Zr4HfAlN6 (C2/m), (001) in-plane biaxial strain of -0.5% by HSE06 => theoretical E_gap 0.00 eV
CS2 (carbon disulfide) (R-3m) by DD-r2SCANH => theoretical E_gap 5.71 eV
LiGaS2 (lithium thiogallate) (Fdd2) by r2SCAN => theoretical E_gap 3.64 eV; vs measured: LiGaS2 (Pna21): band gap = 3.93 eV (300 K, optical absorption)
POCl3 (Pmn21), at 1.5 gigapascals by LDA => theoretical E_gap 4.59 eV
Na4Cd4P2BiSb (Pm), +2.25% shear strain between [100] and [010] by r2SCAN => theoretical E_gap 0.00 eV
C2H4S2 (Pna21) by HSE06+D3 => theoretical E_gap 3.17 eV
USbS (I4/mmm) by HSE06 => theoretical E_gap 0.00 eV
TeAsBr (P21/m) by rev-vdW-DF2 => theoretical E_gap 0.74 eV
ZrGa6 (Fm-3m) by WC => theoretical E_gap 0.00 eV
Cu4In3Sn3Sb2 (R3m) by HSE03 => theoretical E_gap 0.00 eV
Ti2Nb3Ru5 (P4/mmm), shear strain of +1.5% between the [001] and [110] directions by HSE06 => theoretical E_gap 0.00 eV
LaNi12B6 (R-3m) by HSE06 => theoretical E_gap 0.00 eV; vs measured: LaNi12B6 (phase not stated): band gap = 0 eV (a metal, no gap)
Sc2InGaO6 (R-3), R-3 ordered phase, 67% dissimilar pairs by r2SCAN => theoretical E_gap 4.10 eV
ZrSnSe2Te2 (P2/m) by rev-vdW-DF2 => theoretical E_gap 0.00 eV
NOClF4 (I4cm), at 1 gigapascals by rev-vdW-DF2 => theoretical E_gap 1.93 eV
HgMg4S3Se2 (Imm2) by r2SCAN => theoretical E_gap 2.26 eV
TlScO2 (Ima2) by HSE06 => theoretical E_gap 3.60 eV
La3Cu2Sn4 (C2/m), (100) in-plane biaxial strain of -2% by HSE06 => theoretical E_gap 0.00 eV
Cu2NiSnO4 (P2/m), moments alternating up-down-up-down by HSE06 (remark: doubtful: the k-points may have missed a band edge, or a crossing of bands) => theoretical E_gap 2.07 eV
Ti4InSnC2 (P-6m2) by HSE06 => theoretical E_gap 0.00 eV
SrPdBr6 (R-3), uniaxial strain ∥ [1-100]: -1% by DD-r2SCANH => theoretical E_gap 2.05 eV
Au2Si (Fm-3m) by HSE06 => theoretical E_gap 0.00 eV
La2Mo2C3 (C2/m), +3% biaxial strain in the (100) plane by PBEsol+DMFT => theoretical E_gap 0.00 eV
triclinic niobium trisulfide, shear strain of +1.5% between the [100] and [010] directions by LDA => theoretical E_gap 0.29 eV; vs measured: unstrained NbS3 (P-1): band gap = 1.0 eV (photoconduction edge)